First-principles data

In the lab, undoped Cs2NaBiCl6 (Fm-3m) shows an optical gap of 3.1 eV (powder, diffuse reflectance). According to DFT-HSE06, selenium on the chlorine site (SeCl) in double perovskite cesium sodium bismuth chloride (sublattice concentration 1/18) has a calculated maximum bandgap in the neighbourhood of the Fermi energy of 3.373 eV, a net μ_spin per cell of 1 μ_B and a maximum spin magnetic moment on a single atom of 0.737 μ_B.
At the DFT-PBEsol level, arsenic on the tin site (AsSn) in Sc4Ru2GaSn (R-3m) (sublattice concentration 1/4) shows a substitution energy of -0.67 eV.
According to DFT-r2SCAN, the (100) surface of HfO2 (C2/m) (10.3 Å film) has an E_vac − E_VBM of 7.42 eV.
At the CHGNet 0.3.0 (machine-learned potential) level, the (110) surface plane of Rb2CoO3 (Cmce) (7.8-Å-thick slab) (remark: not the ground state) shows a surface energy per unit area of 0.28 J m⁻².
At the DFT-PBEsol level, Ag3CdHg2P3S12 (C2) shows a mean atomic volume of 23.5 Å3/atom.
At the DFT (LDA) level, Rb2LiCdF6 (Fm-3m) shows an E_f of -2.56 eV/atom.
At the DFT-PBEsol level, the (010) surface plane of IrCo5 (Cm) (5.1-Å-thick slab) shows a magnetization M of 1.63 μB per atom.
At the DFT-r2SCAN level, the (010) surface plane of HfZr2TiN4 (C2/m) (4.7-Å-thick slab) shows a D(E) averaged from about 0.2 eV below to about 0.2 eV above E_F of 0.596 states/eV per atom.
At the DFT-HSE06 level, the (010) surface plane of InGaS2Se (Cm) (5.7-Å-thick slab) shows a calculated smallest direct gap of 2.762 eV.
According to rev-vdW-DF2, a sheet of HgIrCl6 (C2) (1 layer) has a cleaving energy of 0.22 J m⁻².
At the DFT-r2SCAN level, tin on the germanium site (SnGe) in BaInAuGe2 (I4mm) (sublattice concentration 1/10) shows a substitution energy of -0.12 eV.
According to BEEF-vdW, a neutral lanthanum-on-aluminum antisite defect (LaAl) in La2AlSi2 (P4/mbm) (30-site supercell, all Δμ = 0 relative to the elemental phases) (remark: doubtful: it includes the strain energy of another functional's geometry) has a formation enthalpy of 0.68 eV.
At the DFT-r2SCAN level, iron on the tantalum site (FeTa) in a sheet of HfTaS3Se (sublattice concentration 1/6) shows a lattice parameter a of 3.532 angstrom, a b of 6.153 angstrom, a vertical distance between the top and bottom atoms of 3.213 angstrom, an average distance from the dopant site to its 6 nearest neighbors of 2.433 angstrom and a relative change in area per atom of 0.292 %.
According to MS0, a (10-10) film of MgPdGa (about 8 Å thick (on the ordered crystal's own axes), with Y for the outermost Ga) has a D(E) averaged from about 0.2 eV below to about 0.2 eV above E_F of 0.470 states/eV per atom.
At the DFT-PBEsol level, Mg2Zn2SSeTe2 (P-4) shows a hole eff. mass (directional harmonic avg.) of 0.427 m_0.
At the DFT-HSE06 level, Nb5Ir4Pd (P4/mmm) shows a D(E) averaged from about 0.2 eV below to about 0.2 eV above E_F of 0.655 states/eV per atom.
At the PET-OMat-S (machine-learned potential) level, La6PtSe5 (C2/m) shows a compression modulus of 64 GPa.
According to PBEsol+SOC, the (10-10) surface plane of MnFe (P-3m1) (4.2-Å-thick slab) (remark: doubtful) has a magnetization M of 0.39 μB per atom.
According to DFT-r2SCAN, scandium on the calcium site (ScCa) in Ca2Ni3GaSi4 (P-4m2) (sublattice concentration 1/8) has a D(E) averaged from about 0.4 eV below to about 0.4 eV above E_F of 0.367 states/eV per atom.
According to DFT-r2SCAN, LiRhS2 (P-3m1) has a Voigt–Reuss–Hill shear modulus of 42.45 GPa, a polycrystalline Young's modulus (Hill) of 107.4 GPa, a C11 of 180.8 GPa, a C12 of 59.83 GPa, a C13 of 40.40 GPa and a C33 of 90.56 GPa.
At the PET-MAD-S 1.6 (machine-learned potential) level, AgCuZn2 (I-4m2) (remark: without LO-TO splitting) shows an ω_max(Γ) of 195 cm-1.
According to DFT-PBEsol, the (110) surface of Nb5Mn4Ru (P4/mmm) (8.6 Å film) has a calculated bandgap of 0.00 eV.
At the RS-DDH level, a neutral Cl vacancy (site 4 of 6) in SbBrCl3 (P1) (30-atom cell) shows a calculated highest occupied to lowest unoccupied eigenvalue gap of 2.034 eV, a net μ_spin per cell of 1 μ_B and a maximum spin magnetic moment on a single atom of 0.199 μ_B.
According to DD-r2SCANH, K2MgGeS4 (C2) has a calculated maximum bandgap in the neighbourhood of the Fermi energy of 5.145 eV and a calculated highest occupied to lowest unoccupied eigenvalue gap of 5.145 eV.